First-principles data

ordered Cd0.5Hg0.5S (space group No. 156) / HSE06@PBE / calculated band gap 1.14 eV
Lu2Mn12P7 (space group Pm) / GGA-PBE / lattice constant a 9.222 Å / lattice constant b 3.575 Å / lattice constant c 9.228 Å / β of the conventional cell 119.6 °
orthorhombic perovskite BaTiO3, under uniaxial strain of +3% in the [010] direction / MACE-MPA-0 (machine-learned potential) / energy relative to the unstrained cell 5.289 meV/atom / uniaxial stress, positive in tension 3.884 GPa
Pb2NbSnSe6 (space group No. 123) / vdW-DF-C09 (remark: doubtful: it includes the strain energy of another functional's geometry) / formation energy -0.23 eV per atom
cristobalite-type BPO4, +1.6% biaxial strain parallel to (001) / GGA-PBEsol / calculated smallest direct gap 7.361 eV
TiWS2Te2 (space group No. 156) / GGA-PBEsol (remark: doubtful: it includes the strain energy of another functional's geometry) / formation energy -0.69 eV per atom
GaB5N3P3 (space group No. 38) / r²SCAN+rVV10 / density of states within about 0.4 eV of the Fermi level 0.013 states/eV per atom
AgCu5I6 (space group Pm), -0.75% uniaxial strain along [010] / GFN1-xTB (tight binding) / mean electron effective mass 0.19 electron masses
colquiriite-type LiCaVF6 (space group P-31c) / GGA-PBE / volume 12.9 Å³ per atom
InGa2SbN4 (space group No. 111) / GGA-PBE / formation energy 0.16 eV per atom
WMoSe4 (space group P-6m2), +4.5% biaxial strain in the (0001) plane / GFN1-xTB (tight binding) / energy relative to the unstrained cell 40.35 meV/atom / mean in-plane stress, positive in tension 6.903 GPa
w-BN (space group P63mc), -3% biaxial strain in the (10-10) plane, other dimensions held / GGA-PBEsol / calculated smallest direct gap 7.906 eV [expt.: BN (hexagonal layered, P63/mmc): smallest direct gap 6.36 eV (film, 300 K, photocurrent excitation spectroscopy)]
MgTi (space group No. 166) / PET-OMat-S (machine-learned potential) / lowest optical phonon at the zone centre (negative if imaginary) 127.4 cm⁻¹
anti-Ruddlesden–Popper Ca4As2O (space group No. 139), +2% strain along the [001] axis, no transverse cell relaxation / PBE+D3 / calculated band gap 1.27 eV
Nb2O5 (space group No. 10) / SevenNet-0+D3(BJ) (machine-learned potential) / energy relative to the Cmmm structure -0.38 meV/atom
BiSbSe3, freestanding sheet / PBE+D3(BJ) (remark: without LO-TO splitting) / highest zone-center phonon frequency 202 cm⁻¹
ZrOS (space group No. 198) / GGA-PBEsol (remark: doubtful) / volume 15.2 Å³ per atom [expt.: volume 15.40 Å³/atom (diffraction)]
RuCu2Co3 (space group No. 156) / GGA-PBE / density of states within about 0.2 eV of the Fermi level 0.914 states/eV per atom / spin polarisation near the Fermi level -27.74 % / largest spin moment on one atom 1.671 μB
Gd2Si3N4O3 (space group No. 113) / PBE+U / volume 12.3 Å³ per atom
KAg2CoO3 (space group No. 62) / PBE+U / net magnetic moment 0.00 μB per atom
ZrTiSiGe (space group No. 6), +0.75% biaxial strain parallel to (001) / PET-OMAD-S (machine-learned potential) / volume 16.6 Å³ per atom
HfTi3O8 (space group P-4m2), +6.75% shear strain between [110] and [001] / GGA-PBE / shear stress 2.645 GPa
TaNbAsP (space group No. 156), applied [11-20]–[0001] shear of +3.6% / MACE-MPA-0 (machine-learned potential) / energy relative to the unstrained cell 9.381 meV/atom / shear stress 5.115 GPa
o-P2O5 / MACE-MPA-0 (machine-learned potential) / formation energy -2.14 eV per atom [expt.: formation enthalpy -3096 kJ/mol for P4O10 (orthorhombic, 298 K)]